DFT results

Crystal & Symmetry & Case & Theory & Remark & Result & expt. \\
\hline
NiAs-type CrTe & P63/mmc & - & PET-OMat-S (machine-learned potential) & - & lowest optical phonon at the zone centre (negative if imaginary) 103.8 cm⁻¹ & - \\
ZrSSe & - & two-dimensional crystal & LDA & doubtful & ionization potential 5.86 eV & - \\
SnSi3C4 & P3m1 & - & GFN1-xTB (tight binding) & - & calculated smallest direct gap 2.732 eV & - \\
antiperovskite Mn4N & - & - & PBEsol & doubtful: it includes the strain energy of another functional's geometry & formation energy -0.21 eV per atom & formation enthalpy = -30.5 kcal/mol (ε, 298 K) \\
SnKAs & P63mc & - & PET-OMAD-S+D3(BJ) (machine-learned potential) & - & volume 29.0 Å³ per atom & volume = 31.13 Å³/atom (diffraction) \\
Ru3Co2Si10 & I4/mmm & - & PBE & - & calculated band gap 0.00 eV & - \\
Na4Cr3Mn3O12 & F222 & - & PBE+U & - & lattice constant a 5.963 Å; lattice constant b 8.980 Å; lattice constant c 17.84 Å & - \\
RuTiPb2O6 & Pmm2 & - & vdW-DF-cx & - & net magnetic moment 0.06 μB per atom & - \\
WHfSi & Ima2 & - & PET-OMAD-S (machine-learned potential) & - & formation energy -0.48 eV per atom & - \\
CuO & P42/mmc & ε_biax = +3% in the (001) plane & vdW-DF-cx & - & calculated band gap 0.00 eV & - \\
zinc-blende BP & - & ε_biax = -3% in the (001) plane & PBEsol & - & density 3.148 g/cm³; mean distance to the nearest neighbour 1.928 Å; shortest distance from B to its first shell of neighbours 1.928 Å; longest distance from B to its first shell of neighbours 1.928 Å; strain normal to the (001) plane 1.397 % & unstrained BP (sphalerite, F-43m): density = 2.97 g/cm³ (theoretical (X-ray) density) \\
Ge2STe & Cm & - & PW91 & - & calculated band gap 0.68 eV & - \\
InSbSe2Te & - & two-dimensional crystal & r2SCAN & doubtful & electron affinity 5.02 eV & - \\
Hf3W3C5 & Cm & - & r2SCAN & - & density of states within about 0.4 eV of the Fermi level 0.346 states/eV per atom & - \\
AgInSn2 & C2/m & - & AM05 & - & calculated band gap 0.00 eV & - \\
L10 FeNi & P4/mmm & initially P4/mmm & PET-OMat-S (machine-learned potential) & - & energy relative to the CsCl type structure -143.9 meV/atom & - \\